Computed values

Task: estimate the DFT (PBE) result for ZrNbTi2O8 [C222, no. 21].
Answer: magnetic moment 0.1 Bohr magnetons per atom

Q: What does optB88-vdW give for VW2NbS8 [Pmm2, no. 25]?
A: The magnetic moment is 0.0 Bohr magnetons per atom.

Task: estimate the DFT (PBEsol) result for Fe2PtNi [Pmmm, no. 47].
Answer: magnetic moment 1.6 Bohr magnetons per atom

Q: What does r2SCAN meta-GGA give for MnVO3 [R-3, no. 148]?
A: The magnetic moment is 0.8 Bohr magnetons per atom.

Q: What does PBE+U give for AgPbCr2F9 [C2/c]?
A: The magnetic moment is 0.0 Bohr magnetons per atom.

Task: estimate the HSE06 hybrid DFT result for cobalt blue (CoAl2O4).
Answer: magnetic moment 0.0 Bohr magnetons per atom

Q: What does PBE+U give for TiIn3O6 [R3, no. 146]?
A: The magnetic moment is 0.1 Bohr magnetons per atom.

Q: What does DFT (PBE) give for gadolinium scandium oxide (GdScO3) [Pnma, no. 62] (uniaxial [100] strain of +1.5%)?
A: The magnetic moment is 1.4 Bohr magnetons per atom.

Task: estimate the DFT (PBEsol) result for MnNiAl2 [P4/mmm].
Answer: magnetic moment 0.5 Bohr magnetons per atom
When Ni0.5Mn0.5Al (alloy, Pm-3m) is measured, the saturation moment per atom is 0.385 μB (4 K, vibrating sample magnetometry).

Q: What does PBE+U give for Ba4Mg3CoF16 [Cm, no. 8]?
A: The magnetic moment is 0.1 Bohr magnetons per atom.

Task: estimate the r2SCAN meta-GGA result for MnTi2As2O10 [P2_1/c, no. 14].
Answer: magnetic moment 0.3 Bohr magnetons per atom

Task: estimate the revPBE result for ScVAs2 [R-3m].
Answer: magnetic moment 0.4 Bohr magnetons per atom

Task: estimate the DFT (PBE) result for Li2MnFeO4 [I-4m2] (+1% uniaxial strain along [110]).
Answer: magnetic moment 1.0 Bohr magnetons per atom

Q: What does rev-vdW-DF2 give for MnSnN2 [P3m1]?
A: The magnetic moment is 0.6 Bohr magnetons per atom.

Q: What does PBE+U give for KGd2CuSe4 [Cmcm, no. 63]?
A: The magnetic moment is 0.0 Bohr magnetons per atom.

Task: estimate the r2SCAN meta-GGA result for Mn2FeGaO5 [P6_3/mmc, no. 194].
Answer: magnetic moment 0.0 Bohr magnetons per atom